First-principles data

anti-CdI2-type Ti2O; PET-OMat-S (machine-learned potential); volume 12.3 Å^3/atom
SnSiO4 in P21; PBE; volume 16.8 Å^3/atom
MoW3O12 in I4mm, no. 107, ε_biax = -2% in the (001) plane; PBEsol; volume 13.7 Å^3/atom
NbRuBa2O6 in P4/mmm, no. 123, at 7.5 GPa; CHGNet 0.3.0 (machine-learned potential); volume 13.3 Å^3/atom
ZnFe2LiAs2 in P4mm, no. 99, -1% uniaxial deformation along [001]; PBE; volume 14.3 Å^3/atom
Co3Au3O8 in R32; PBEsol; volume 11.6 Å^3/atom
AuLi2Ge in F-43m, no. 216, at 3 GPa; r2SCAN; volume 14.2 Å^3/atom [lab value: AuLi2Ge (F-43m) at ambient pressure: volume = 14.68 Å³/atom (diffraction)]
Cd2SSe in P3m1; r2SCAN; volume 27.2 Å^3/atom
TiHfO4 in I-4m2, no. 119, ε_biax = -1.2% in the (001) plane; PET-MAD-S 1.6 (machine-learned potential); volume 12.6 Å^3/atom
MoTa3O8 in Cm, at 6 GPa; r2SCAN; volume 12.9 Å^3/atom
Hf5CN4 in R-3m, no. 166, ε_biax = -0.75% in the (0001) plane; SevenNet-0 (machine-learned potential); volume 11.8 Å^3/atom
Hg3CdTe4 in P-4m2, no. 115; PBEsol; volume 34.6 Å^3/atom
I-AuBr in I41/amd, +3% biaxial strain in the (001) plane; MACE-MPA-0+D3(BJ) (machine-learned potential); volume 29.7 Å^3/atom [lab value: unstrained AuBr (I41/amd): volume = 27.85 Å³/atom (diffraction)]
Ir4GeSi3 in R3, no. 146; PBEsol; volume 13.5 Å^3/atom
Cd2HgS2Se in P3m1; Stillinger-Weber (force field); volume 25.8 Å^3/atom
Zn2Mg3O5 in R-3m, no. 166, ε_biax = -3% in the (0001) plane; MACE-MPA-0+D3(BJ) (machine-learned potential); volume 9.2 Å^3/atom
TiZr2HfO8 in Pm, no. 6; PBEsol; volume 19.7 Å^3/atom
PbSiCSn in R3m, no. 160; r2SCAN+rVV10; volume 19.9 Å^3/atom
CoBN2 in P-3m1, no. 164, at 8 GPa; rev-vdW-DF2; volume 8.6 Å^3/atom
Ti2SrCaO6 in P4/mmm, no. 123; PBE; volume 12.0 Å^3/atom
Sn2Ge3Si3 in Pm, no. 6; r2SCAN; volume 24.6 Å^3/atom
3C-SiC in F-43m, +4.5% biaxial strain in the (001) plane; PBEsol; volume 10.9 Å^3/atom [lab value: unstrained SiC (F-43m): volume = 10.35 Å³/atom (diffraction)]
Ti6AlSiC4 in P-6m2, +1% biaxial strain in the (0001) plane; r2SCAN+D3(BJ)-ATM; volume 12.4 Å^3/atom
WTiO5 in Amm2, no. 38; MACE-MPA-0 (machine-learned potential); volume 13.6 Å^3/atom
Pt8MoHf in P-1, no. 2, -2.4% uniaxial deformation along [001]; vdW-DF; volume 16.5 Å^3/atom
SnHfO4 in P-421m, no. 113; SevenNet-0 (machine-learned potential); volume 12.7 Å^3/atom
GaNaOS in P3m1, no. 156; SevenNet-l3i5 (machine-learned potential); volume 17.8 Å^3/atom
B3 ZnO; PBE+D3; volume 12.2 Å^3/atom [lab value: ZnO (P63mc): volume = 11.80 Å³/atom (diffraction)]
Ga2PAs in P-4m2, no. 115, ε_biax = -0.5% in the (100) plane; MACE-MPA-0 (machine-learned potential); volume 22.1 Å^3/atom
HfWS2Se2 in P3m1, no. 156; r2SCAN+D3(BJ); volume 21.2 Å^3/atom
AgVTe2 in R-3m; PBEsol (remark: not the ground state); volume 22.9 Å^3/atom
CdCoH3 in Cmcm, no. 63, at 4 GPa; LDA; volume 7.9 Å^3/atom